Simulation summary

Pb₂CaMoO₆ in #12 by SevenNet-0+D3(BJ) (machine-learned potential) -> min. optical phonon freq. at Γ (imag. as negative) 42.59 1/cm
wurtzite BP in P63mc by CAM-B3LYP -> volume per atom 11.6 Å³/atom [experiment: BP (F-43m): volume = 11.77 Å³/atom (diffraction)]
SrInCuS3 in Cmcm by PET-OMAD-S (machine-learned potential) (remark: without LO-TO splitting) -> highest Γ-point phonon frequency 274 1/cm
Nb₂Ag in #69 by PBEsol (remark: without LO-TO splitting) -> highest Γ-point phonon frequency 199 1/cm
Zr₂V₂CN in #10 by HSEsol -> calculated band gap 0.00 eV
t-ZrO₂, +2% uniaxial strain along [100] by PBEsol -> min. optical phonon freq. at Γ (imag. as negative) 53.01 1/cm, average κL at 300 K 4.431 W/(m K), phonon thermal conductivity κph in the plane normal to c at 300 K 4.976 W/(m K), lattice thermal conductivity parallel to c (300 K) 3.344 W/(m K), κl,avg (300 K, no isotope scattering) 4.443 W/(m K) [experiment: unstrained ZrO2 (P42/nmc): thermal conductivity = 2.3 W/(m K) (TZP ceramic); unstrained ZrO2 (tetragonal, P42/nmc): thermal conductivity = 2.5 W/(m K) (ceramic, 293 K, Y2O3-stabilised (Y-TZP))]
PtCoO₂ in #166 by r2SCAN -> phonon-induced electrical resistivity parallel to the basal plane at 300 K 2.358 μΩ-cm, phonon-limited electrical resistivity ρc at 300 K 5066 μΩ-cm, electron-phonon coupling constant λ 0.067, electron mean free path at 300 K 64.63 nm [experiment: resistivity = 1.8 μΩ cm (delafossite 3R, single crystal, in the basal plane, 295 K, electrical transport)]
BaAsH in #11 by PBEsol+D3 -> calculated lowest direct bandgap 0.432 eV
BaSrMoWO8 in I-4m2 by LDA+U (remark: doubtful) -> mh* (harmonic average over directions) 2.222 m_0
CaRu₂GeAs in #107 by PBEsol -> stiffness matrix element C33 166.3 GPa, stiffness matrix element C44 51.72 GPa, Drude plasma energy ħω_p averaged over directions 3.689 eV, free-carrier plasma energy in the ab plane 3.423 eV, c-axis unscreened plasma energy 4.170 eV, ⟨ρλ⟩ (orientational average) 15.88 10⁻¹⁶ Ω m²
LiYSn2 in I4/mmm by PET-OMat-S (machine-learned potential) -> E_form -0.52 eV atom⁻¹
RbCaAs in #129 by DD-RSH-CAM -> calculated band gap 2.27 eV